Computed values

[HISS] NaCoO2 in P4/nmm (remark: not the ground state): calculated bandgap energy = 3.6 eV
[LDA] Ga12Ru3Fe in #38, (001) in-plane biaxial strain of +2.4%: calculated bandgap energy = 0.3 eV
[HSE03] Sn3Ti4Y4Ge in #107: calculated bandgap energy = 0.0 eV
[HSE] Ba4As2HBr in R-3m, -1.5% biaxial strain in the (0001) plane: calculated bandgap energy = 1.9 eV
[BEEF-vdW] Mo4HfSe9Te in #156: calculated bandgap energy = 0.0 eV
[HISS+SOC] BiSbV2O8 in #3, biaxially strained by +4.5% in the (100) plane, cell otherwise fixed: calculated bandgap energy = 4.0 eV
[r²SCAN+rVV10] ZnAg2SiO4 in #121: calculated bandgap energy = 0.9 eV
[HSE] HfZrPtN in P-6m2: calculated bandgap energy = 0.0 eV
[DD-RSH-CAM] Na2CdSe2 in P3m1, on the lattice of Na2CdS2: calculated bandgap energy = 2.1 eV
[HSE] Ta2AsPO10 in #115: calculated bandgap energy = 5.2 eV
[CAM-B3LYP] tetragonal yttrium oxyfluoride in #129, [110], [001] shear strain component = +4.5%: calculated bandgap energy = 9.7 eV; vs experimental value: unstrained YOF (R-3m): band gap = 7.2 eV (powder)
[MS2] SnTi in #194: calculated bandgap energy = 0.0 eV
[GGA-PBEsol] BiLi2RbBr3Cl3 in #1, (100) in-plane biaxial strain of +0.5%: calculated bandgap energy = 3.5 eV
[HISS] AlGaBa2 in #160: calculated bandgap energy = 0.0 eV
[GW (G₀W₀@r²SCAN)] CdMgTe2 in #115, (001) in-plane biaxial strain of -1.2%: calculated bandgap energy = 2.7 eV
[HSE] ScIn2Ga2N5 in Imm2: calculated bandgap energy = 1.8 eV
[GGA-PBEsol] CdHgSe2 in P4/mmm: calculated bandgap energy = 0.0 eV
[r²SCAN+SOC] TiTlAuAg2S4 in #111: calculated bandgap energy = 1.3 eV
[HSE] SnZn2Cs2Te4 in #12: calculated bandgap energy = 1.0 eV
[HSE] B7N4Sb3 in #119: calculated bandgap energy = 0.0 eV
[vdW-DF-cx] silver gallium oxide in #122, uniaxial strain ε = -1.2% along [110]: calculated bandgap energy = 0.0 eV; vs experimental value: unstrained AgGaO2 (β, cristobalite type): band gap = 2.18 eV
[HSE] TlRbI2O6 in #6, at the lattice parameters of KRbI2O6: calculated bandgap energy = 3.9 eV
[r²SCAN] Zn2SSe in P3m1: calculated bandgap energy = 2.1 eV
[WC] GaAlS2Se in #8: calculated bandgap energy = 0.9 eV